{"formula": "Ge2S2SeTe", "sg": "P3m1", "xc": "vdW-DF3-opt1", "formation energy from the elements [eV/atom]": -0.18}
{"formula": "InS", "sg": "Fm-3m", "xc": "rev-vdW-DF2", "V/N [A^3/atom]": 22.6, "experiment": "InS (Pnnm): volume = 23.29 Å³/atom (diffraction)"}
{"formula": "monoclinic AlScSi2O7", "sg": "C2, no. 5", "xc": "GGA-PBEsol", "calculated band gap [eV]": 4.72}
{"formula": "rhombohedral In2Zn3O6", "sg": "R3m, no. 160", "xc": "SevenNet-l3i5 (machine-learned potential)", "formation energy from the elements [eV/atom]": -1.44}
{"formula": "tetragonal NiZnNbTa", "sg": "P4mm, no. 99", "xc": "AM05", "formation energy from the elements [eV/atom]": -0.12}
{"formula": "tetragonal GaNi8", "sg": "I4/mmm, no. 139", "xc": "GGA-PBEsol", "elastic tensor component C13 [GPa]": 181.5, "elastic tensor component C33 [GPa]": 297.5, "elastic tensor component C44 [GPa]": 133.5, "largest local magnetic moment (spin contribution) [Bohr magnetons]": 0.427, "polycrystalline Poisson's ratio ν (Hill average)": 0.312, "longitudinal sound speed in the polycrystalline material [km s⁻¹]": 6.085}
{"formula": "cubic GaLiK2F6", "sg": "Fm-3m, no. 225", "xc": "SevenNet-0 (machine-learned potential)", "V/N [A^3/atom]": 13.3}
{"formula": "NiSnF6", "sg": "R-3", "xc": "SevenNet-l3i5 (machine-learned potential)", "lowest q = 0 optical phonon frequency ν_opt (minus sign if imaginary) [1/cm]": 99.63}